Task: estimate the r²SCANh result for GeSe2 (I-42d).
Answer: theoretical direct band gap 2.817 eV
In experiments on GeSe2 (P21/c), the band gap is 2.5 eV (crystalline).

Task: estimate the DD-r²SCANH result for HNbSSe (R3m) (uniaxial strain ε = -3% along [11-20]).
Answer: theoretical direct band gap 2.983 eV

Task: estimate the DFT-r2SCAN result for strontium aluminum niobate (Sr<sub>2</sub>AlNbO<sub>6</sub>) (Fm-3m) ((001)-plane biaxial strain: +3%, cell clamped out of plane).
Answer: theoretical direct band gap 3.313 eV

Q: What does GW (G0W0@PBE) give for MgO<sub>2</sub>Zn (I-42d) (-0.75% (001) biaxial strain)?
A: The theoretical direct band gap is 3.838 eV.
In experiments on MgO2Zn (alloy, P63mc), the band gap is 4.5 eV (film).

Task: estimate the r²SCAN+D3(BJ) result for Y6MoO12 (R-3).
Answer: theoretical direct band gap 2.685 eV

Q: What does r²SCANh give for In<sub>2</sub>O<sub>5</sub>Zn<sub>2</sub> (P-3m1)?
A: The theoretical direct band gap is 2.516 eV.

Q: What does HSE06+D3 give for C<sub>18</sub>H<sub>12</sub>Br<sub>4</sub> (P-1) (+2.4% (001) biaxial strain)?
A: The theoretical direct band gap is 2.264 eV.

Q: What does M06-HF give for AsBGaP (Pmm2)?
A: The theoretical direct band gap is 5.309 eV.

Q: What does r²SCAN+D4 give for C<sub>4</sub>H<sub>8</sub>N<sub>10</sub>O<sub>8</sub> (P-1) (at a pressure of 1 GPa)?
A: The theoretical direct band gap is 2.902 eV.

Task: estimate the DFT-HSE06 result for CsCl-type CsBr (Pm-3m) (-0.8% biaxial strain in the (110) plane).
Answer: theoretical direct band gap 5.538 eV, elastic strain energy 0.443 meV atom⁻¹ and average of the two in-plane principal stresses (tension taken as positive) -0.208 GPa
Experiment gives unstrained CsBr (Pm-3m) a band gap of 7.3 eV.

Q: What does DFT-HSE06 give for MgS<sub>2</sub>Se<sub>2</sub>Zn<sub>3</sub> (Pmm2)?
A: The theoretical direct band gap is 2.878 eV, the Voigt–Reuss–Hill shear modulus is 27.35 GPa, the VRH Young's modulus is 71.86 GPa, the Hill-averaged Poisson ratio is 0.314, the v<sub>L</sub> (polycrystal) is 4.937 km/s and the aggregate shear-wave velocity V<sub>S</sub> is 2.573 km/s.

Task: estimate the SG4 result for S<sub>7</sub>Sb<sub>2</sub> (P-1).
Answer: theoretical direct band gap 1.122 eV